At the DFT (PBEsol) level, CaGeIn4Se8 (R3m) shows a DOS within ~0.4 eV of E_F of 0.148 states/eV per atom, a Voigt–Reuss–Hill shear modulus of 7.31 GPa, a polycrystalline Young's modulus (Hill) of 20.93 GPa, a c11 of 72.84 GPa, a c12 of 48.34 GPa and a c13 of 43.09 GPa.

According to SevenNet-0 (machine-learned potential), Nb5Mo3 (Cmmm) has an atomic volume of 17.4 Å3/atom.

At the r2SCAN meta-GGA level, Cs2SnBrCl3I2 (Fmm2) shows a d_max from Cs to its first coordination shell of 4.025 Å.

According to HSE06 hybrid DFT, CuPd2Sn4 (R-3m) ((10-10) in-plane biaxial strain of +1.6%) has a theoretical energy band gap of 0.00 eV.

At the r2SCAN meta-GGA level, MoGeO2 (C2/m) shows a min. optical phonon freq. at Γ (imag. as negative) of 81.41 1/cm.

At the OFR2 level, BaBrPtSr (P21/m) shows a DOS within ~0.2 eV of E_F of 0.397 states/eV per atom.

At the DD-RSH-CAM level, O3S (P21/c) shows a theoretical minimum vertical band gap of 11.02 eV.

At the v2-sregTM level, CrFeTi2 (Fm-3m) shows a DOS within ~0.2 eV of E_F of 1.000 states/eV per atom, a Fermi velocity averaged over the Fermi surface of 3.055 10⁵ m/s, a spin polarization near E_F of -77.07 % and a maximum local spin moment of 1.726 Bohr magnetons.

According to HSE06 hybrid DFT, ScSi2 (P21/m) has a theoretical energy band gap of 0.00 eV.

According to r2SCAN meta-GGA, Au4BiSb3Sr4 (P-43m) has an E_form of -0.86 eV/atom.

At the DFT (PBEsol) level, FPtSr (R-3m) shows a min. optical phonon freq. at Γ (imag. as negative) of 67.16 1/cm.

At the HSE06 hybrid DFT level, MnRu2Sb (Fm-3m) (remark: without LO-TO splitting) shows an ω_max(Γ) of 243 1/cm.

According to vdW-DF3-opt1, Hf2Pb (I4/mmm) has a DOS within ~0.2 eV of E_F of 0.488 states/eV per atom and a Fermi velocity averaged over the Fermi surface of 3.556 10⁵ m/s.

At the PBEsol0 level, BaMgBiF (P4/nmm) shows a theoretical energy band gap of 2.21 eV. In experiments on it, the band gap is 0.9 eV (LaOAgS-type (1111) tetragonal, powder, diffuse reflectance).

At the DFT (PBEsol) level, Ir3PtSi4 (P4/mmm) shows an atomic volume of 13.3 Å3/atom.

At the r2SCAN meta-GGA level, Hf2TiCN (R3m) shows a crystallographic density D_x of 10.59 g/cm^3, an avg. NN distance r_NN of 2.205 Å, an a of 3.202 Å, a c of 22.84 Å and an average Ti-site bond length (3 nearest neighbors) of 2.134 Å.